First-principles data

Sc$_{3}$GeTe$_{2}$ (space group Immm, orthorhombic) by PET-OMAD-S (machine-learned potential) => compression modulus 69 GPa
Nb3W5 (space group Im-3m) by r²SCAN => resistivity ρ at 300 K 3.9 μΩ·cm
CoSnCl5F (space group P1), at 1 GPa by HISS => net magnetic moment μ 0.38 μB per atom
CuAl (space group P4/mmm, tetragonal) by HSE03 (remark: doubtful: this method may have relaxed the cell to another structure than the given one) => lowest zone-center optical phonon frequency (negative if imaginary) 223.2 1/cm
BaZn$_{2}$Si$_{2}$ (space group P$\bar{3}$m1, trigonal) by r²SCAN => ΔH$_{f}$ -0.09 eV atom⁻¹
Ti$_{2}$PdNiZn$_{2}$In$_{2}$ (space group P$\bar{4}$m2, tetragonal) by HSE06 => volume 15.8 Å³ per atom
lithium orthotantalate (space group C2/m, monoclinic) by HSE06 => calculated bandgap 4.21 eV [measured: Li3TaO4 (alloy, Fm-3m): band gap 4.65 eV]
NiAs-type PtSn (space group P63/mmc) by PBEsol (remark: without LO-TO splitting) => ω$_{max}$(Γ) 191 1/cm
ZrTiTe$_{4}$ (space group P2/m, monoclinic), [001] axis strained uniaxially by -1% by HSE06+D3(BJ) (remark: doubtful) => density of states within about 0.2 eV of the Fermi energy 0.246 states/eV per atom
Y$_{2}$AuO$_{2}$ (space group I4/mmm, tetragonal) by MS0 => volume 17.8 Å³ per atom
La4Ir4NiPd (space group C2/m) by HSE06 => ΔH$_{f}$ -0.70 eV atom⁻¹
CdMgSe2 (space group P4/mmm) by HSE06 => calculated bandgap 0.38 eV
ScTaTi2P2 (space group I4mm) by PBEsol => lowest zone-center optical phonon frequency (negative if imaginary) 134.2 1/cm, phonon-limited basal-plane resistivity at 300 K 21.23 μΩ·cm, phonon-limited resistivity along the c axis at 300 K 287.4 μΩ·cm, electron-phonon mass enhancement parameter λ 0.276, average distance an electron travels between collisions at 300 K 6.863 nm
RhAlBr$_{6}$ (space group C2, monoclinic), fixed RhAlCl$_{6}$ cell by r²SCAN+D3(BJ) => lowest zone-center optical phonon frequency (negative if imaginary) 86.42 1/cm
CoIrNi$_{2}$Cu$_{8}$ (space group I4/mmm, tetragonal) by r²SCAN+rVV10 => net magnetic moment μ 0.24 μB per atom
YRuGa (space group P-6m2) by vdW-DF2 => density of states within about 0.2 eV of the Fermi energy 0.762 states/eV per atom, ⟨v$_{F}$⟩ 4.357 10⁵ m/s
InGa$_{5}$As$_{6}$ (space group P3m1, trigonal) by PBEsol => elastic constant C$_{44}$ 33.89 GPa, Hill-averaged Poisson ratio 0.255, empirically estimated Vickers hardness 5.714 GPa, aggregate compressional wave velocity V$_{P}$ 4.634 km s⁻¹, transverse acoustic velocity v$_{T}$ in polycrystalline form 2.658 km s⁻¹, elastic Debye temperature θ$_{D}$ 306.5 K
NbW (space group Cmmm), at 5 GPa by r²SCAN => volume 16.4 Å³ per atom
Cu3Ni (space group P63/mmc) by LAK => density of states within about 0.2 eV of the Fermi energy 0.443 states/eV per atom
Mg2AuCu (space group P4/mmm) by PBEsol => ρ × λ (directional average) 8.992 10⁻¹⁶ Ω m², ρλ figure of merit for basal-plane transport 9.005 10⁻¹⁶ Ω m², c-axis resistivity–mean free path product 8.966 10⁻¹⁶ Ω m², Hill-averaged Poisson ratio 0.324, aggregate compressional wave velocity V$_{P}$ 4.073 km s⁻¹, transverse acoustic velocity v$_{T}$ in polycrystalline form 2.081 km s⁻¹
ScNi$_{4}$In (space group F$\bar{4}$3m, cubic) by PBEsol => resistivity ρ at 300 K 25.6 μΩ·cm
Ca$_{2}$NI (space group P6$_{3}$/mmc, hexagonal), pressure: 0.5 GPa by r²SCAN => a-axis lattice constant 3.795 angstrom, lattice constant c 14.46 angstrom, theoretical density 4.071 g/cm^3, mean nearest-neighbor separation 2.687 angstrom, minimum first-shell distance around I 3.268 angstrom, longest I bond length in the first coordination shell 3.268 angstrom
K$_{4}$CdBi$_{2}$ (space group R$\bar{3}$m, rhombohedral) by PBEsol (remark: doubtful) => hole eff. mass (directional harmonic avg.) 1.253 m₀
InAl3As2Sb2 (space group R3m) by HSE06 => calculated bandgap 1.10 eV
dititanium nitride (space group P$\bar{3}$m1, trigonal), fixed Hf$_{2}$N cell by r²SCAN (remark: doubtful: a control may not isolate what it is meant to, or may not be quite as described) => phonon-limited basal-plane resistivity at 300 K 89.69 μΩ·cm, phonon-limited resistivity along the c axis at 300 K 66.74 μΩ·cm
ZrAu$_{3}$ (space group I4/mmm, tetragonal) by PBEsol+SOC => density of states within about 0.2 eV of the Fermi energy 0.563 states/eV per atom, ⟨v$_{F}$⟩ 5.072 10⁵ m/s
BaMgRh$_{2}$N$_{2}$ (space group P4/mmm, tetragonal) by HSE12s (remark: without LO-TO splitting) => ω$_{max}$(Γ) 872 1/cm
Cd$_{3}$STe$_{2}$ (space group Imm2, orthorhombic), -3% biaxial strain parallel to (001) by PBEsol => ΔE vs. the undeformed cell 8.228 meV atom⁻¹, ⟨σ$_{∥}$⟩ (tension positive) -1.387 GPa
Os2O5 (space group C2/m) by HSE06 => volume 12.6 Å³ per atom
ScSbSe$_{3}$ (space group P2$_{1}$/m, monoclinic) by r²SCAN => volume 28.4 Å³ per atom
Zr$_{2}$MoSi$_{6}$ (space group C222, orthorhombic) by PBEsol => compression modulus 162 GPa
Ge$_{3}$Se$_{4}$O$_{2}$ (space group P1, triclinic), +2.4% biaxial strain parallel to (010) by r²SCAN => a-axis lattice constant 6.090 angstrom, lattice parameter b 5.945 angstrom, lattice constant c 6.918 angstrom, theoretical density 4.353 g/cm^3, mean nearest-neighbor separation 2.046 angstrom, minimum first-shell distance around Ge 1.775 angstrom